crystal  symmetry  case  method  remark  result  measured
NiPdSi$_2$  P2$_1$/m  isolated Sb impurity  r2SCAN  -  heat of solution of Sb 0.95 eV; heat of solution of Sb at saturation 0.98 eV; change of volume by one atom of Sb 11.0 Å³  -
ZnSiSbP  I2$_1$2$_1$2$_1$  -  r2SCAN  -  volume 22.9 Å³/atom  -
(0001) Y$_4$Te$_2$Se surface  R$\bar{3}$m  -  r2SCAN  -  surface energy 0.85 J/m2  -
(001) Hf$_5$C$_4$O surface  I4/m  -  RPBE  on (001), next to C and Hf  barrier to splitting gaseous H2 in RPBE 0.52 eV; transition-state energy for splitting H2 in RPBE 0.52 eV; energy of H2's fragments side by side in RPBE 0.08 eV  -
NiSnS  P213  -  r²SCAN+rVV10  -  net moment 0.00 μB/atom  -
Pt4Si  P4/nmm  (112) surface  r2SCAN  -  surface energy 1.72 J/m2  -
Hg$_2$CdTe$_2$Se  Cmc2$_1$  interstitial K  the study of a defect (r²SCAN+rVV10, against HSE06's band edges)  -  defect's formation energy in mid-gap, under the growth that favours it 0.45 eV; interstitial's formation energy in mid-gap, from its element -1.53 eV  -
(010) CuMnVO$_4$ surface  Cmcm  -  r²SCAN+U  -  surface energy 0.55 J/m2  -
ErFe4Ge2  Pnnm  -  r2SCAN  4f moments left out  net moment 1.39 μB/atom  -
BaHfN$_2$  P4/nmm  -  r2SCAN  -  electronic permittivity 6.49; lowest optical vibration at Γ 71 cm⁻¹; highest vibration at Γ, with the longitudinal shift 748 cm⁻¹  -
GaOF  Pnma  -  HSE06  -  energy of formation -2.30 eV/atom  -
MgAg$_7$Zn$_4$  Cmmm  -  r2SCAN  -  net moment 0.00 μB/atom  -
ordered ZnTe$_{0.25}$S$_{0.75}$  Pmn2$_1$  -  r²SCAN+rVV10  -  bulk modulus 72 GPa  -
Sr$_2$Ag$_6$In  P$\bar{3}$m1  -  r2SCAN  -  energy of formation -0.24 eV/atom  -
Li$_2$CdSiO$_4$  Pnma  -  r2SCAN  -  density 4.11 g/cm³; energy above competing phases -26 meV/atom; cohesive energy 4.92 eV/atom  -
HoCo4Ni  #187  neutral cobalt-site vacancy, Co-rich  r2SCAN  -  defect formation energy 0.89 eV  -
Bi$_2$GeTe$_4$  R$\bar{3}$m  -  HSE06  -  calculated band gap 1.18 eV  band gap = 0.2 eV
HfSnO$_4$  Cmmm  -  r2SCAN  -  density 8.09 g/cm³; energy above competing phases 26 meV/atom; cohesive energy 6.31 eV/atom  -
Th$_2$Ir$_5$B$_4$  Fmmm  -  r2SCAN  -  energy of formation -0.76 eV/atom  -
β-lanthanum scandium borate  -  -  r2SCAN  -  bulk modulus 160 GPa  -
(11$\bar{2}$0) YSb$_3$Te$_6$ surface  R3m  -  r2SCAN  -  surface energy 0.45 J/m2  -
Bi$_2$Si$_2$O$_7$  P2$_1$/c  -  r2SCAN  -  density 6.35 g/cm³; energy above competing phases 41 meV/atom; cohesive energy 5.30 eV/atom  -
La$_2$CuSi$_2$  C2/m  -  r2SCAN  -  shear modulus 43 GPa; Young's modulus 103 GPa  -
TiPt$_3$Cu$_2$  Cmmm  -  r²SCAN, from the Fermi surface  -  mean plasma frequency 4.52 eV  -
Nb$_6$Ni$_6$Zn  R$\bar{3}$m  -  r2SCAN  -  volume 13.9 Å³/atom  -
Y11FeF36  P1  -  r2SCAN  -  calculated band gap 3.14 eV  -
Mg$_3$Se$_2$S  Cc  -  HSE06  -  calculated least direct gap 3.80 eV; density 2.90 g/cm³; energy above competing phases 15 meV/atom  -
Zn$_{16}$VW$_7$O$_{32}$  C2  -  r²SCAN+U  -  bulk modulus 92 GPa  -
MgBeSe2  I-42d  Li on Be's site  r²SCAN, against HSE06's band edges  -  defect's deepest level, from the nearer band edge 0.77 eV; dopant acceptor level above the valence-band top 0.77 eV  -
CdSnO3  Pnma  -  HSE06  -  volume 12.1 Å³/atom  -
B3 beryllium monosulfide  -  -  QSGW with the vertex  -  band gap by QSGW with the vertex 4.97 eV; least direct gap by QSGW with the vertex 7.59 eV  band gap = 5.5 eV
V$_6$CrGe  Pm$\bar{3}$  -  r2SCAN  -  bulk modulus 179 GPa  -